First-principles data

MgGa2N2 (space group No. 194) / HSE / calculated smallest direct band-gap energy E_g,dir: 2.80 eV / density ρ: 5.49 g/cm3 / energy above the convex hull of competing phases: -2 meV atom⁻¹
BaSrBiTaO6 (space group No. 4) / HSE / formation energy per atom: -2.56 eV per atom
LiCa3Ag2P3 (space group No. 38) / r²SCAN / average electron effective mass: 0.25 mₑ
ZnAl (space group P-6m2), wavelength: 633, thickness: 10 / PBEsol, for the best-conducting or the mean polarisation / first plasmon energy E_p (best-conducting or mean polarisation): 14.77 eV
RbCuO (space group No. 63) / an independent-particle absorption spectrum (r2SCAN, shifted to HSE06's gap) (remark: by direct transitions alone, 0.07 eV above the indirect gap) / photon energy at α = 1 × 10⁴ cm⁻¹: 2.40 eV
NaBiTi2O6 (space group No. 146) / HSE / calculated smallest direct band-gap energy E_g,dir: 4.28 eV / calculated energy gap including spin-orbit interaction: 3.89 eV / density ρ: 6.01 g/cm3 / energy above the convex hull of competing phases: 16 meV atom⁻¹ [measured: Bi0.5Na0.5TiO3 (rhombohedral perovskite, R3c): band gap 3.3 eV, band gap 3.07 eV (powder, UV-vis absorption); Na0.5Bi0.5TiO3 (alloy, rhombohedral perovskite, R3c): density 6.01 g/cm³ (ceramic, X-ray density, powder XRD Rietveld)]
K2S2O6 (space group P321) / r²SCAN / density ρ: 2.28 g/cm3 / energy above the convex hull of competing phases: 27 meV atom⁻¹ / atomization energy per atom: 4.24 eV per atom [measured: density 2.27 g/cm³ (hexagonal)]
CsAsOF4 (space group No. 14) / r2SCAN+rVV10 / maximum n⁷p²/(ρv) for Brillouin scattering: 111.5 10⁻⁹ m² s/kg / mean refractive index change per unit pressure: 18.57 10⁻³ per GPa / max. stress optical coefficient (SOC): 4.5 per TPa / maximum M_2 (longitudinal acoustic mode): 10.59 10⁻¹⁵ s³/kg
KI3Cl2 (space group No. 5) / r2SCAN, of the electrons alone, at long wavelengths / optical birefringence: 0.646 / refraction index: 2.001
BaIrIn2Pb2 (space group Pmma) / r²SCAN / total magnetic moment per atom: 0.00 μB/atom
Ca3SbN (space group R-3m) / HSE / calculated E_gap: 1.85 eV
CsYS2 (space group No. 166) / r²SCAN / density ρ: 4.07 g/cm3 / energy above the convex hull of competing phases: -89 meV atom⁻¹ / atomization energy per atom: 4.82 eV per atom
perovskite-type Sc3InB, compare: mixture / BEEF-vdW / DFT formation energy E_form (BEEF-vdW): -0.383 eV per atom / BEEF-vdW ensemble standard deviation of the formation energy: 0.106 eV per atom / ensemble spread of the energy of decomposition into competing phases: 46 meV atom⁻¹ / ensemble fraction with E < E(competing-phase mixture): 2 %
K5Nb3O10 (space group No. 160) / r²SCAN / cell volume per atom: 16.5 Å³ per atom
NH3F (space group No. 166) / rev-vdW-DF2 / total magnetic moment per atom: 0.00 μB/atom
Ca2ZnBiAs (space group No. 36) / r²SCAN / density ρ: 5.32 g/cm3 / energy above the convex hull of competing phases: 22 meV atom⁻¹ / atomization energy per atom: 3.11 eV per atom
BaLaSb (space group No. 139) / r2SCAN+rVV10 / density ρ: 5.81 g/cm3 / atomization energy per atom: 4.17 eV per atom / DOS at E_F: 0.929 per eV per atom
SrAuSiH (space group No. 156) / r²SCAN / formation energy per atom: -0.59 eV per atom
Sc2Ru3Si (space group P63/mmc) / r²SCAN / density ρ: 7.36 g/cm3 / atomization energy per atom: 5.89 eV per atom / DOS at E_F: 0.654 per eV per atom
Pb2UO5 (space group No. 15), temperature: 300 / r²SCAN / r2SCAN-BTE phonon thermal conductivity at room temperature, maximised over all directions: 2.04 W/(m·K) / smallest eigenvalue of the κ_L tensor at room temperature (r2SCAN-BTE): 1.08 W/(m·K) / max/min LTC anisotropy at room temperature (DFT-r2SCAN + BTE): 1.89 / lattice contribution to the thermal conductivity at room temperature (directional average, single isotope per element, r2SCAN + BTE): 1.47 W/(m·K) / mean fractional phonon linewidth ⟨Γ/ω⟩ at room temperature from r²SCAN: 4.6 % / off-diagonal share of κ_lat at room temperature with the r2SCAN meta-GGA: 25 %
SbBr3 (space group No. 148) / PBEsol, on the structure from HSE06+D3 / optical dielectric constant ε_∞ (PBEsol): 4.75
ordered Zr0.875Ti0.125O2 (space group No. 1) / HSE / calculated E_gap: 4.82 eV
Cs2NaNbS4 (space group No. 121) / r2SCAN, of the electrons alone, at long wavelengths / optical birefringence: 0.011 / refraction index: 1.949
SrAlSiH (space group P3m1) / perturbation theory (r2SCAN) / electronic contribution to the dielectric constant as entered in AMSET: 11.3
Li3Ca4OsN4 (space group No. 65) / GGA-PBEsol / site magnetic moment (max.): 0.09 Bohr magnetons / magnetic polarization J: 0.02 T / magnitude of the spin polarisation P at the Fermi energy: 43 % / lowest energy among non-FM spin configurations, referenced to FM: 6 meV per magnetic atom
SrRuZnH6 (space group No. 216) / r²SCAN / density ρ: 4.91 g/cm3 / energy above the convex hull of competing phases: 129 meV atom⁻¹ / atomization energy per atom: 2.88 eV per atom
WTe2 (space group No. 31) / r2SCAN+rVV10 / total magnetic moment per atom: 0.00 μB/atom
CaNi2P2 (space group No. 139) / r²SCAN / room-temperature resistivity: 14.1 μΩ·cm
B2 ScIr (space group Pm-3m) / GGA-PBEsol / electrical resistivity due to phonon scattering at room temperature along the least resistive direction, with spin-orbit interaction: 4.74 μΩ·cm / anisotropy of the resistivity tensor (largest/smallest eigenvalue) with spin-orbit effects: 1 / phonon-limited resistivity at 77 K from the Ziman formula, including spin-orbit coupling: 0.78 μΩ·cm / relative temperature coefficient of the electron-phonon resistivity, d(ln ρ)/dT, at room temperature with spin-orbit coupling (SOC): 0.37 % per K / Drude electron collision time at room temperature with spin-orbit effects included: 116.1 fs / PBEsol+SOC intraband plasma frequency: 2.98 eV
HfTi2Te (space group No. 123) / r²SCAN / total magnetic moment per atom: 0.00 μB/atom
Ti2WCo9 (space group No. 160) / r²SCAN / root-mean-square Fermi speed ⟨v_F²⟩^(1/2): 1.97 10⁵ m/s / ω_p²(majority spin) − ω_p²(minority spin): -1.2 eV²
BiNbS2 (space group No. 194) / GGA-PBEsol / cell volume per atom: 21.2 Å³ per atom